First-principles data

- (001)-oriented niobium trialuminide surface (I4/mmm), outer planes as cut: AlNb/Al2/AlNb/Al2 at depths of 0.0/2.2/4.3/6.5 Å, axes: 3.8 × 3.8 × 8.6 Å: r2SCAN+rVV10//rev-vdW-DF2 (remark: not checked against measurements) vacuum work function 4.5 eV
- (111)-oriented iridium surface (Fm-3m), surface relaxed with 1×1 periodicity, 15.5 Å slab terminated at a 2.22 Å interplanar gap: r2SCAN vacuum work function 5.5 eV; vs expt.: Ir (fcc, Fm-3m): work function = 5.76 eV (single crystal, (111) face, field emission retarding potential)
- (310)-oriented nickel disilicide surface (Fm-3m): rev-vdW-DF2 (remark: not checked against measurements) vacuum work function 4.9 eV; vs expt.: NiSi2 (Fm-3m): work function = 5.03 eV
- Ru(0001) with Ta in a quarter of its top layer: r2SCAN+rVV10 (remark: the added element's arrangement is assumed) vacuum work function 5.1 eV
- W(110) slab: PBEsol vacuum work function 4.9 eV
- (10-12)-oriented tantalum disilicide surface (P6_422), outer planes as cut: Si/TaSi/Ta/TaSi at depths of 0.0/0.4/0.8/1.3 Å: r2SCAN+rVV10//rev-vdW-DF2 (remark: not checked against measurements) vacuum work function 4.5 eV; vs expt.: TaSi2 (P6222): work function = 4.71 eV (298 K)
- Co (P63/mmc), (0001) surface, unreconstructed: r2SCAN+rVV10 on rescaled PBEsol geometries (remark: not checked against measurements) vacuum work function 5.1 eV; vs expt.: Co (hcp, P63/mmc): work function = 5.1 eV ((0001) face, 300 K, photoemission)
- Al (Fm-3m), cleavage through a sheet of Mo on Al sites in the (111) plane, 3.63 Mo per nm² or 1 per 4 primitive cells of the plane, neutral cell, cut between atomic planes 2.30 Å apart, with Mo on the relaxed surface after cleaving: r2SCAN vacuum work function (of the face with Mo) 4.2 eV
- (11-20)-oriented vanadium disilicide surface (P6_222), outer planes as cut: VSi2/V2Si2/Si2/VSi2 at depths of 0.0/1.1/1.2/2.3 Å: RPBE//rev-vdW-DF2 (remark: not checked against measurements) vacuum work function 4.2 eV; vs expt.: VSi2 (P6222): work function = 3.2 eV (298 K)
- (110)-oriented copper surface (Fm-3m), reconstruction not included: RPBE on rescaled PBEsol geometries (remark: not checked against measurements) vacuum work function 4.2 eV; vs expt.: work function = 4.7 eV (fcc, (110) face)
- (110)-oriented CuAl surface (C2/m), outer planes as cut: Cu/Cu/Cu/Al at depths of 0.0/0.4/0.8/1.0 Å, axes: 12.1 × 4.1 × 6.9 Å: r2SCAN+rVV10//rev-vdW-DF2 (remark: not checked against measurements) vacuum work function 4.5 eV
- (10-11)-oriented WAl5 surface (P6_322), outer planes as cut: Al/Al/Al/Al at depths of 0.0/0.3/0.6/1.0 Å, number 3 by rising energy of 3 such terminations, which differ deeper down: RPBE//rev-vdW-DF2 (remark: not checked against measurements) vacuum work function 4.1 eV
- (10-10)-oriented niobium disilicide surface (P6_422), outer planes as cut: Si2/Nb/Si2/Si at depths of 0.0/0.7/1.3/2.0 Å: optB88-vdW//rev-vdW-DF2 (remark: not checked against measurements) vacuum work function 4.8 eV; vs expt.: NbSi2 (P6222): work function = 4.34 eV
- (11-20)-oriented Ni2Al3 surface (P-3m1), axes: 4.0 × 4.0 × 4.9 Å: rev-vdW-DF2 (remark: not checked against measurements) vacuum work function 4.9 eV
- (100)-oriented dinickel silicide surface (Pnma), outer planes as cut: Ni/Ni/Ni/Ni at depths of 0.0/0.6/1.1/1.7 Å, axes: 5.0 × 3.7 × 7.0 Å: RPBE//rev-vdW-DF2 (remark: not checked against measurements) vacuum work function 4.3 eV; vs expt.: Ni2Si (Pnma): work function = 4.79 eV (polycrystal)
- (110)-oriented zirconium trialuminide surface (I4/mmm), outer planes as cut: Al2Zr2/Al4/Al2Zr2/Al4 at depths of 0.0/1.4/2.8/4.3 Å, axes: 4.0 × 4.0 × 17.3 Å: rev-vdW-DF2 (remark: not checked against measurements) vacuum work function 4.1 eV; vs expt.: ZrAl3 (phase not stated): work function = 3.31 eV (1400 K, approximate)